Simulation summary

| compound | symmetry | system | functional | result | experimental value |
|---|---|---|---|---|---|
| Y2Ga4ScAlN8 | Amm2 | -3% uniaxial strain along [001] | HSE06+BSE | R(589 nm) 19.97 %; real refractive index (589 nm) 2.616 | - |
| Ga4P3F3 | Cm | - | r2SCAN meta-GGA | atomic volume 17.0 A^3/atom | - |
| copper iron tin sulfide (Cu2FeSnS4) | Fmm2 | - | rSCAN | largest atomic spin magnetic moment 3.236 μB | - |
| monoclinic NbTe2 | C2/m | - | optB88-vdW | N(E) within ~0.4 eV of E_F 0.436 states/eV per atom | - |
| MgCdSTe | Amm2 | - | rVV10+SOC | N(E) within ~0.2 eV of E_F 0.150 states/eV per atom | - |
| C4H4GaI3N2 | P-1 | - | HSE06+D3(BJ) | calculated minimum vertical band gap 3.361 eV | - |
| PtZr2HfSe8 | C2/m | - | GW (G₀W₀@PBEsol) | calculated bandgap energy 0.82 eV | - |
| Ga2Y2Se | R-3m | under biaxial strain of +3% in the (0001) plane | MGGAC | calculated bandgap energy 0.00 eV | - |
| NiMn2O8 | P-3 | parallel spins | rev-vdW-DF2 | atomic volume 13.0 A^3/atom | - |
| RuV | Imma | - | PBEsol+SOC | N(E) within ~0.2 eV of E_F 0.928 states/eV per atom | - |
| SnRaF6 | R-3 | - | PET-MAD-S 1.6+D3(BJ) (machine-learned potential) | single-crystal elastic constant C44 11.59 GPa; ν_H 0.294; longitudinal sound velocity v_l (polycrystalline) 3.460 km s⁻¹; polycrystalline shear wave velocity 1.870 km s⁻¹; Debye temperature from elastic constants 251.0 K | - |
| Sn3Nb2Se10 | C2/m | - | rVV10 | formation energy per atom -0.47 eV per atom | - |
| Lu2GeTe | I-42d | - | r2SCAN meta-GGA | theoretical density 6.442 g/cm^3; average nearest-neighbor distance ⟨d_NN⟩ 2.778 Å; lattice parameter along the a axis 6.551 Å; unit-cell edge length c 13.22 Å; mean distance between the lutetium site and the 4 closest atoms 2.853 Å | - |
| RuSn2TiBa4O12 | R-3m | - | BEEF-vdW | total magnetic moment per atom 0.10 μ_B/atom | - |
| Mg2CsI5 | C2 | - | HSE12+SOC | calculated minimum vertical band gap 4.633 eV | - |
| δ′-niobium mononitride | P63/mmc | 1.5 GPa | DFT (PBEsol) | N(E) within ~0.2 eV of E_F 0.315 states/eV per atom; mean carrier speed at the Fermi energy 4.316 10⁵ m/s | - |
| SrCaLa2Ag2Se6 | Pm | - | MACE-MPA-0 (machine-learned potential) | formation energy per atom -1.55 eV per atom | - |
| AgSb2Te4 | R-3m | - | SCAN+rVV10 | calculated bandgap energy 0.00 eV | - |
| WTa2S4Se2 | P3m1 | - | DFT-LDA | N(E) within ~0.2 eV of E_F 0.593 states/eV per atom | - |
| CrSi2 | Fddd | - | SevenNet-0 (machine-learned potential) | incompressibility 187 GPa | CrSi2 (P6222): bulk modulus 172 GPa (single crystal) |
| HgCd2MgS4 | I-42m | - | DFT (PBEsol) | strong-absorption onset (α = 10 μm⁻¹) 2.609 eV; R(589 nm) 22.36 %; real refractive index (589 nm) 2.760; absorption index k at 589 nm 0.284; real refractive index (193 nm) 2.112; absorption index k at 193 nm 1.517 | - |
| MoIr | Pmma | - | DFT (PBEsol) | atomic volume 14.5 A^3/atom | - |
| Pd8PtCo2 | C2/m | - | optPBE-vdW | N(E) within ~0.4 eV of E_F 1.335 states/eV per atom; spin polarization around the Fermi energy -40.69 %; largest atomic spin magnetic moment 2.088 μB | - |
| Cu11Ru | C2/m | - | r2SCAN meta-GGA | Debye temperature from elastic constants 357.9 K | - |